DFT results

Calculations on SnZnO2 (P-4m2) with PBE+D3(BJ) (remark: doubtful: it includes the strain energy of another functional's geometry) yield a formation energy of -1.14 eV/atom. With PBE, we obtain for SrCo₃P (P4/nmm) a volume of 15.5 Å³/atom. With PBE, we obtain for wurtzite GaP a shear modulus (Hill average) of 50.11 GPa, a Young's modulus (Hill average) of 123.4 GPa, an elastic constant C11 of 149.6 GPa, an elastic constant C12 of 46.82 GPa and an elastic constant C13 of 30.51 GPa. Experiment gives GaP (F-43m) a shear modulus of 56.5 GPa and a Young's modulus of 140 GPa. With PBE, we obtain for ordered Hf₀.₇₅Zr₀.₂₅O₂ (P1) a hole mass (harmonic mean over directions) of 1.919 m_e, a shear modulus (Hill average) of 102.2 GPa, a Young's modulus (Hill average) of 260.6 GPa, a Poisson's ratio (Hill average) of 0.275 and a longitudinal speed of sound in a polycrystal of 6.011 km/s. With r2SCAN, we obtain for Li₂NiOF₂ (P4/nmm) a largest spin moment on one atom of 1.610 μB. Calculations on SnReS4 (P3m1) with rev-vdW-DF2 yield a volume of 20.5 Å³/atom. Calculations on CoNiCuAl (I-4m2) with PBE (remark: doubtful: it includes the strain energy of another functional's geometry) yield a formation energy of -0.18 eV/atom. Calculations on Cu₂AuAg (Pmm2) (-1% biaxial strain in the (001) plane) with PBE yield a density of states within about 0.2 eV of the Fermi level of 0.287 states/eV per atom, a mean Fermi velocity of 9.419 10⁵ m/s, an energy relative to the unstrained cell of 1.994 meV/atom and a mean in-plane stress, positive in tension of -1.932 GPa. Calculations on TaSSe (P-6m2) with PBE+D3(BJ) yield a density of states within about 0.2 eV of the Fermi level of 0.759 states/eV per atom. Calculations on GaAlNP (P3m1) (+2.4% uniaxial strain along [11-20]) with PBEsol yield a lattice constant a of 3.496 Å, a lattice constant c of 5.796 Å, a density of 3.773 g/cm³, a mean distance to the nearest neighbour of 2.030 Å, a shortest distance from Ga to its first shell of neighbours of 2.076 Å and a longest distance from Ga to its first shell of neighbours of 2.339 Å. Calculations on Ta₅Nb (P2/m) (+1.5% biaxial strain in the (001) plane, other dimensions held) with r2SCAN+rVV10 yield a density of states within about 0.2 eV of the Fermi level of 1.278 states/eV per atom. With r2SCAN, we obtain for MgAg₂V₂F₁₄ (C2/m) a largest spin moment on one atom of 0.940 μB. With LDA, we obtain for LaHg₂ (P6/mmm) a density of states within about 0.2 eV of the Fermi level of 0.762 states/eV per atom and a mean Fermi velocity of 5.070 10⁵ m/s. With PET-MAD-S 1.6 (machine-learned potential), we obtain for BaLu₂Ta (P-6m2) (remark: without LO-TO splitting) a highest zone-center phonon of 144 cm-1. With PBEsol, we obtain for BaNi2PAs (I4mm) (-0.5% biaxial strain in the (001) plane) (remark: doubtful: the k-mesh, or the interpolation on it, may be too coarse) a density of states within about 0.2 eV of the Fermi level of 0.758 states/eV per atom. With r2SCAN, we obtain for ordered PdGe₀.₅Si₀.₅ (Pmn2₁) (+0.75% uniaxial strain along [001]) a density of states within about 0.2 eV of the Fermi level of 0.242 states/eV per atom. Calculations on Zn4S3Se (P3m1) (+2% biaxial strain in the (0001) plane) with PBE yield an electron effective mass of 0.14 m_e. Calculations on NiPd (Pm-3m) with PBEsol yield a magnetic moment of 0.51 μB/atom. Calculations on Cu2NiSe3 (P-6m2) (at 6 GPa) with PBEsol (remark: doubtful) yield a density of states within about 0.4 eV of the Fermi level of 0.644 states/eV per atom. With PBEsol, we obtain for hexagonal PtPb (-0.5% biaxial strain in the (10-10) plane) a volume of 21.7 Å³/atom. Experiment gives unstrained PtPb (P63/mmc) a volume of 21.49 Å³/atom (diffraction). With PBE, we obtain for B2 ZrCo (Pm-3m) (remark: doubtful) a density of states within about 0.2 eV of the Fermi level of 0.814 states/eV per atom. Calculations on Al₃Hf₂C₂N₃ (Imm2) with PBE yield a formation energy of -0.89 eV/atom. With rev-vdW-DF2, we obtain for PbZnS₂ (P3m1) a hole mass (harmonic mean over directions) of 0.525 m_e. With PBE, we obtain for MnZrO₃ (R3c) (-3% biaxial strain in the (0001) plane) a magnetic moment of 0.00 μB/atom. With PBEsol, we obtain for a sheet of WNbSe₄ a work function of 5.52 eV. Calculations on In6SbAs2P3 (P31m) (+2% biaxial strain in the (0001) plane, other dimensions held) with PBE yield a mean distance to the nearest neighbour of 2.657 Å, a shortest distance from As to its first shell of neighbours of 2.676 Å and a longest distance from As to its first shell of neighbours of 2.719 Å. Calculations on ordered Ge₀.₁₂₅Si₀.₈₇₅ (Amm2) (+1% biaxial strain in the (100) plane) with Tersoff (force field) yield an energy relative to the unstrained cell of 2.439 meV/atom and a mean in-plane stress, positive in tension of 1.898 GPa. With PBE, we obtain for Cu2ZnSiO4 (P-3m1) a volume of 11.1 Å³/atom. With LDA, we obtain for Cu₃Co (Pmm2) a magnetic moment of 0.34 μB/atom. With MACE-MPA-0+D3(BJ) (machine-learned potential), we obtain for ordered Sc₀.₇₅Al₀.₂₅N (Cmmm) a bulk modulus of 237 GPa. Calculations on HfNb₂N₃ (P4/mmm) (at 1.5 GPa) with PBEsol yield a volume of 10.7 Å³/atom. Calculations on ordered Sn₀.₁₂₅Ge₀.₈₇₅S₀.₂₅Se₀.₇₅ (Pm) (+1.6% biaxial strain in the (001) plane) with PBEsol yield an electron effective mass of 0.27 m_e.